Calculated properties

HgIn4P4Se (space group R3m) / PET-OMat-S (machine-learned potential) / lowest zone-centre optic mode frequency (negative when imaginary): 22.01 cm-1
CdZn2WAs4 (space group I-42m), on the lattice of MgZn2WAs4 / r2SCAN / average DOS within approximately ±0.2 eV of the Fermi level: 0.137 states/eV per atom
AgGaSe2 (space group P-4m2) / r2SCANh (remark: doubtful: it includes the strain energy of another functional's geometry) / ΔE relative to I4̄2d: 33.79 meV atom⁻¹
SrCu4P2 (space group R-3m), on the lattice of BaCu4P2 / PBEsol / calculated energy gap: 0.00 eV
LaYP2 (space group P4/mmm) / WC (remark: doubtful: it includes the strain energy of another functional's geometry) / mixing enthalpy with respect to Fm3̄m LaP and Fm3̄m YP: 48.77 meV atom⁻¹
BaAg₂AlSn (space group Imm2, No. 44) / PBEsol / formation energy: -0.33 eV per atom
ScAl3N4 (space group Amm2), -0.8% uniaxial strain along [010] / PBEsol / V/N: 11.4 A^3/atom
ZnCu₂GeTeSe₃ (space group Cm, No. 8) / r2SCAN / V/N: 23.1 A^3/atom
InGa2AlSb4 (space group Amm2) / MACE-MPA-0 (machine-learned potential) (remark: without LO-TO splitting) / highest phonon wavenumber at q = 0 (without LO–TO splitting): 283 cm-1
La₂Cu₄Zn₃Hg (space group C222, No. 21) / PBEsol / bulk modulus: 86 GPa
AgCuO₂ (space group Pmmm, No. 47) / HSEsol+SOC (remark: doubtful: the run may have ended in a false, metastable or unconverged electronic or spin state) / calculated energy gap: 0.00 eV
HfAuCd₂ (space group F4̄3m, No. 216) / PBEsol / lowest zone-centre optic mode frequency (negative when imaginary): 93.95 cm-1
scheelite-type HfGeO₄, +1.2% (001) biaxial strain / AM05 / V/N: 10.5 A^3/atom; vs observed: unstrained HfGeO4 (I41/a): volume 10.34 Å³/atom (diffraction)
BaCaOS (space group P6₃mc, No. 186) / r2SCAN+D4 / calculated min. direct gap: 4.002 eV
HgZn₃SeTe₃ (space group Pmm2, No. 25) / LAK (remark: doubtful: it includes the strain energy of another functional's geometry) / formation energy: -0.49 eV per atom
NiZn₂Al₆ (space group P6̄2m, No. 189) / PBEsol+DMFT / calculated energy gap: 0.00 eV
Sc3Ag2Al (space group P-3m1) / HSE06 / calculated energy gap: 0.00 eV
CoNi₄ (space group Immm, No. 71) / HSE06 / V/N: 11.4 A^3/atom
Ba₂Tl₂O₅ (space group Ima2, No. 46), +2.4% (001) biaxial strain / r2SCAN (remark: without LO-TO splitting) / highest phonon wavenumber at q = 0 (without LO–TO splitting): 562 cm-1
W₂RuPt (space group Pmmm, No. 47) / HSE06 / calculated energy gap: 0.00 eV
RbLi₂F₃ (space group Immm, No. 71) / r2SCAN-L (remark: doubtful) / reciprocal of the direction-averaged inverse hole effective mass: 2.368 m_0
Y₃Au₂In (space group P4/mmm, No. 123) / PBEsol / C33: 107.5 GPa / C44: 41.91 GPa / Hill-averaged Poisson ratio: 0.325 / isotropic aggregate V_P: 3.684 km s⁻¹ / aggregate shear-wave velocity V_S: 1.877 km s⁻¹ / Debye temperature derived from elastic moduli: 218.8 K
ZrIr2Zn (space group P4/mmm) / HSE06 / V/N: 15.4 A^3/atom
Na₂CdSiS₃Te (space group Cm, No. 8) / PBEsol / aggregate shear-wave velocity V_S: 1.841 km s⁻¹ / Debye temperature derived from elastic moduli: 211.2 K